Compound & Symmetry & System & Theory & Remark & Result & experiment \\
\hline
rhombohedral antimony & - & - & PBE+D3 & doubtful: the k-mesh, or the interpolation on it, may be too coarse & density of states within about 0.2 eV of the Fermi energy 0.064 states/eV per atom & - \\
FeF$_{3}$ (iron(III) fluoride) & Pm-3m & +0.8% biaxial strain in the (001) plane & r2SCAN & - & maximum spin magnetic moment on a single atom 4.353 μ_B; energy relative to the unstrained structure 1.254 meV per atom; average in-plane stress (tensile positive) 2.309 GPa & unstrained FeF3 (Fd-3m): ordered moment = 3.32 μB (for Fe, by neutron scattering) \\
PdNi$_{3}$Ge$_{2}$Si$_{2}$ & Pm & at 10 GPa & PBEsol & - & first-shell Pd bond distance (max.) 2.940 angstrom; relative volume change -5.249 % & - \\
CoAgAl$_{2}$ & P4/mmm & - & PET-OMat-S (machine-learned potential) & - & compression modulus 116 GPa & - \\
ZrVSe$_{4}$ & Pc & -2.4% biaxial strain in the (001) plane & LDA & - & calculated band gap E$_{g}$ 0.00 eV & - \\
FeSi-type ruthenium monosilicide & P2$_{1}$3 & +1% biaxial strain in the (001) plane & PBE & - & calculated band gap E$_{g}$ 0.16 eV & unstrained RuSi (P213): band gap = 0.31 eV (activated resistivity) \\
W$_{4}$S$_{7}$Te & Cm & +1.6% uniaxial strain along [100] & GLLB-SC & - & m$_{e}$* 0.64 m_e & - \\
BaGe (barium monogermanide) & Cmcm & -1% uniaxial strain along [001] & PBE & - & DOS at E$_{F}$ 0.364 states/eV per atom; stress along the uniaxial loading direction (positive for tension) -0.461 GPa & - \\
HgZnSe$_{2}$ & P6$_{3}$mc & - & PET-MAD-S 1.6 (machine-learned potential) & without LO-TO splitting & ω$_{max}$(Γ) 227 cm-1 & - \\
ZrTi$_{3}$Si$_{2}$Ge$_{2}$ & Pm & at 8 GPa & LDA & - & calculated band gap E$_{g}$ 0.00 eV & - \\
GdLaPd4 & F-43m & - & PBEsol & - & ρ$_{calc}$ 10.61 g/cc; ⟨d$_{NN}$⟩ 2.864 angstrom; unit-cell edge length a 7.675 angstrom; average nearest-neighbor distance at the 6-coordinate Pd site 2.713 angstrom & - \\
ZrCl$_{4}$ (zirconium tetrachloride) & P2/c & - & PBE+D3(BJ) & - & formation enthalpy -1.92 eV atom⁻¹ & formation enthalpy = -982 kJ/mol (298 K) \\
In$_{3}$P$_{2}$As & Cc & -1% uniaxial strain along [001] & PBEsol & - & average volume per atom 26.1 Å3/atom & - \\
Pd2Ru2GeSi & P-6m2 & - & MACE-MPA-0 (machine-learned potential) & without LO-TO splitting & ω$_{max}$(Γ) 291 cm-1 & - \\
Hf2Ti2CN3 & R3m & - & PBEsol & - & formation enthalpy -1.71 eV atom⁻¹ & - \\
HfNbC$_{2}$ & P-6m2 & - & PBE & - & density of states within about 0.2 eV of the Fermi energy 0.695 states/eV per atom; average electron speed at the Fermi level 2.984 10⁵ m/s & - \\
ilmenite-type magnesium metasilicate & - & - & r2SCAN & - & formation enthalpy -2.96 eV atom⁻¹ & formation enthalpy = -1486.6 kJ/mol (ilmenite, 298 K) \\
TiTa & P-6m2 & - & PBEsol & - & average volume per atom 17.4 Å3/atom & - \\
TiWO$_{5}$ & Pmn2$_{1}$ & +0.75% biaxial strain in the (100) plane & PBE & - & first-shell W bond distance (max.) 2.176 angstrom; out-of-plane strain normal to (100) -0.422 % & - \\
rhombohedral aluminum fluoride & - & on the lattice of GaF3 & r2SCAN & - & modulus of rigidity (Hill average) 66.47 GPa; VRH-averaged elastic modulus E 113.5 GPa; C$_{11}$ 98.13 GPa; C$_{12}$ -54.09 GPa; C$_{13}$ 16.09 GPa & - \\
Ge$_{3}$SSe$_{2}$ & P-3m1 & - & PBEsol & - & C$_{44}$ 72.22 GPa; Poisson's ratio (Hill) 0.204; longitudinal wave velocity of the polycrystalline aggregate 4.990 km s⁻¹; isotropic aggregate V$_{S}$ 3.043 km s⁻¹; θ$_{D}$ from elastic constants 364.7 K & - \\
1T-niobium diselenide & - & -1% biaxial strain in the (0001) plane & r2SCAN+rVV10 & without LO-TO splitting & ω$_{max}$(Γ) 315 cm-1 & - \\
PtSi (platinum silicide) & P6$_{3}$mc & - & PET-MAD-S 1.6 (machine-learned potential) & doubtful: it relaxed to a cell whose proportions differ from the given one's by over 8% & average volume per atom 19.6 Å3/atom & PtSi (Pnma): volume = 14.95 Å³/atom (diffraction) \\
chalcopyrite NaPN$_{2}$ & - & -2.4% biaxial strain in the (001) plane & PBE & - & calculated band gap E$_{g}$ 4.69 eV & - \\
SnSiGe$_{2}$ & P3m1 & +3% uniaxial strain along [11-20] & LDA & - & unit-cell edge length a 4.083 angstrom; unit-cell edge length c 6.715 angstrom; ρ$_{calc}$ 4.908 g/cc; ⟨d$_{NN}$⟩ 2.457 angstrom; shortest Si nearest-neighbour distance 2.403 angstrom; first-shell Si bond distance (max.) 2.555 angstrom & - \\
Gd$_{3}$Ni$_{2}$CuPb$_{12}$ & P-62m & - & PBE+U & - & formation enthalpy -0.04 eV atom⁻¹ & - \\
Si2GeSn & P-4m2 & - & GFN1-xTB (tight binding) & - & average volume per atom 24.9 Å3/atom & - \\
MgZnSiO$_{4}$ & I2$_{1}$2$_{1}$2$_{1}$ & +1.5% uniaxial strain along [010] & PBEsol & - & energy relative to the unstrained structure 0.279 meV per atom; stress along the uniaxial loading direction (positive for tension) 0.687 GPa & - \\
La$_{2}$ScLuO$_{6}$ & P3m1 & - & SevenNet-0 (machine-learned potential) & without LO-TO splitting & ω$_{max}$(Γ) 642 cm-1 & - \\
PbS (lead sulfide) & P6$_{3}$mc & - & mBJ & - & calculated band gap E$_{g}$ 2.15 eV & PbS (phase not stated): band gap = 0.41 eV (bulk value) \\
cubic strontium hafnate & - & - & PBE & - & m$_{e}$* 0.48 m_e & - \\
FeGe$_{2}$ (iron digermanide) & Fmmm & +4.5% shear strain between [100] and [001] & PBE & - & density of states within about 0.4 eV of the Fermi energy 0.467 states/eV per atom; maximum spin magnetic moment on a single atom 1.451 μ_B; shear component of the stress tensor 2.626 GPa & unstrained FeGe2 (tetragonal Al2Cu type, I4/mcm): ordered moment = 1.2 μB (for Fe) \\